Within HSE06, the (110) surface plane of CsCl-type LaTl (slab thickness = 13.9 Å) is found to have a near-Fermi-level density of states (DOS, window half-width ≈ 0.2 eV) of 0.609 states/eV per atom.
Within r2SCAN+SOC, a neutral Ti vacancy in MgTi2Pd4Zn in R-3m (32-atom cell) is found to have a near-Fermi-level density of states (DOS, window half-width ≈ 0.4 eV) of 0.762 states/eV per atom.
Within rev-vdW-DF2, Mg₅HgO₆ in C2/m, no. 12 is found to have an E_form of -2.44 eV/atom.
Within HSE06, the neutral B interstitial (Bᵢ) in YSc₂Zn in P4/mmm, no. 123 (32-atom host supercell, chemical potentials taken from the elemental phases) (remark: doubtful: it includes the strain energy of another functional's geometry) is found to have an energy of formation of -0.03 eV.
The (100) surface of Ag2SnS2Se in Cmc21 (6.1 Å film) was studied in r2SCAN, where its E_vac − E_CBM equals 4.20 eV.
HgZn₃STe₃ in P3m1, no. 156 was studied in HSE06, where its average electron effective mass equals 0.11 m_0.
Within PBEsol, the (010) surface plane of PdNi₂P in Cmcm, no. 63 (slab thickness = 8.3 Å) is found to have a calculated bandgap of 0.00 eV.
Ti4Al7Ge in C2 (far pair) was studied in PBEsol, where its near-Fermi-level density of states (DOS, window half-width ≈ 0.4 eV) equals 0.500 states/eV per atom and its pairwise interaction energy ΔE_int (positive = repulsive) equals 0.084 eV.
An Al-for-vanadium substitution (Al_V) in palmierite-type Sr₃V₂O₈ (site fraction 1/8) was studied in HSE06, where its lattice parameter a equals 5.617 Å, its cell parameter along the c axis equals 20.15 Å, its average distance from the dopant site to its 4 nearest neighbors equals 1.742 Å and its volume change per atom equals 0.031 %.
The neutral H interstitial (Hᵢ) in Cr₃GaHfSe₈ in R3m, no. 160 (26-atom simulation cell) was studied in r2SCAN+rVV10 (remark: doubtful: the moment doesn't fit the electron count, so bands are partly filled on this k-mesh), where its net μ_spin per cell equals 18.43 Bohr magnetons and its largest atomic spin magnetic moment equals 3.127 Bohr magnetons.
A Cd-for-Al substitution (CdAl) in PtNi₃Al₄ in I4/mmm, no. 139 (site fraction 1/16) was studied in vdW-DF2, where its near-Fermi-level density of states (DOS, window half-width ≈ 0.4 eV) equals 0.437 states/eV per atom.
Hf₄Zr₂C₃O₂ in C2, no. 5 was studied in LDA, where its near-Fermi-level density of states (DOS, window half-width ≈ 0.4 eV) equals 0.289 states/eV per atom.
Within PET-OMAD-S (machine-learned potential), the (112̄0) surface plane of In₃Ga₂P₄Sb in R3m, no. 160 (slab thickness = 8.2 Å) is found to have a surface formation energy of 0.52 J/m^2.
Within r2SCAN+D3(BJ)-ATM, a Sn-for-Ti substitution (Sn_Ti) (site 1 of 2) in HfTi₂VN₄ in P4mm, no. 99 (site fraction 1/8) is found to have a spin polarisation in the vicinity of the Fermi level of 22.11 %, a net μ_spin per cell of 7.74 Bohr magnetons and a largest atomic spin magnetic moment of 1.683 Bohr magnetons.
Within PBEsol, ScRh₄ in I4/m, no. 87 is found to have a bulk elastic modulus of 217 GPa.
The (110) surface of Ba4TeI4 in C2/m (9.2 Å film) was studied in r2SCAN, where its mean nearest-neighbour (NN) spacing equals 3.422 Å, its vertical distance between the film's topmost and bottommost nuclei equals 8.348 Å and its min. internuclear distance equals 3.370 Å.
A Na-for-Zr substitution (NaZr) (18-fold site) in Zr₂Ru₁₂Si₇ in P6̄, no. 174 (site fraction 1/4) was studied in HSE06 (remark: doubtful: the cell isn't fully relaxed), where its substitution energy E_sub equals 3.46 eV.
Within PBEsol, the (101̄1) surface plane of Mg₆PtAg₂ in P3̄m1, no. 164 (slab thickness = 3.7 Å) (remark: doubtful) is found to have a near-Fermi-level density of states (DOS, window half-width ≈ 0.2 eV) of 0.503 states/eV per atom.
When RbSb (P212121) is measured, the formation enthalpy is -100 kJ/mol (298.15 K, National Bureau of Standards selected value). Within r2SCAN-L, RbSb in P212121 (remark: doubtful: it includes the strain energy of another functional's geometry) is found to have an E_form of -0.56 eV/atom.
Within PET-OMat-S (machine-learned potential), the (111) surface plane of Cs₂NpBr₆ in Fm3̄m, no. 225 (slab thickness = 19.0 Å) is found to have a surface formation energy of 0.03 J/m^2.
BeCd₄Se₅ in I4̄, no. 82 was studied in AM05, where its calculated maximum bandgap in the neighbourhood of the Fermi energy equals 0.985 eV and its calculated energy gap between occupied and unoccupied states equals 0.985 eV.
CoNi₇ in Fm3̄m, no. 225 was studied in GAM, where its near-Fermi-level density of states (DOS, window half-width ≈ 0.4 eV) equals 1.419 states/eV per atom, its spin polarisation in the vicinity of the Fermi level equals -79.41 % and its largest atomic spin magnetic moment equals 1.911 Bohr magnetons.
The neutral O interstitial (Oᵢ) in Cs₃IrF₆ in C2/m, no. 12 (30-atom simulation cell) was studied in HSE06, where its calculated maximum bandgap in the neighbourhood of the Fermi energy equals 1.532 eV, its calculated energy gap between occupied and unoccupied states equals 1.369 eV and its net μ_spin per cell equals 2 Bohr magnetons.
Cd substituting for Al in MgAl2O4 in Cmcm (1 in 20) was studied in r2SCAN+rVV10, where its net μ_spin per cell equals 1 Bohr magnetons and its largest atomic spin magnetic moment equals 0.283 Bohr magnetons.
Within LDA, the (112̄0) surface plane of Ti₄ZnGeC₂ in P6̄m2, no. 187 (slab thickness = 4.6 Å) (remark: doubtful: it includes the strain energy of another functional's geometry) is found to have a surface formation energy of 2.57 J/m^2.
Within HSE06, the (100) surface plane of Ti₅PtZn₂ in I4/mmm, no. 139 (slab thickness = 7.6 Å) is found to have a calculated bandgap of 0.00 eV.
Within B3LYP, Mg8SeTe7 in Pmm2 is found to have a bulk elastic modulus of 36 GPa.
Within HISS, the (100) surface plane of Cd₃SnSe₄ in I4̄2m, no. 121 (slab thickness = 12.5 Å) is found to have a calculated bandgap of 1.31 eV.
Within DD-r2SCANH, HgSb₂SeSCl₂ in Cm, no. 8 is found to have a calculated bandgap of 1.33 eV.
A Cr-for-Cd substitution (CrCd) in stannite Cu₂CdSnS₄ (site fraction 1/4) was studied in WC, where its calculated energy gap between occupied and unoccupied states equals 0.000 eV.
Within vdW-DF3-opt1, Ir6Rh6Ti3Al in Fmm2 (remark: doubtful: it includes the strain energy of another functional's geometry) is found to have a formation energy referenced to the Pmmm phases of Ir₃Rh₃Al₂ and Ir₃Rh₃Ti₂ of -6.084 meV atom⁻¹.
Within PBEsol, the (100) surface plane of WRhPt in I4mm, no. 107 (slab thickness = 6.9 Å) is found to have a near-Fermi-level density of states (DOS, window half-width ≈ 0.2 eV) of 1.045 states/eV per atom.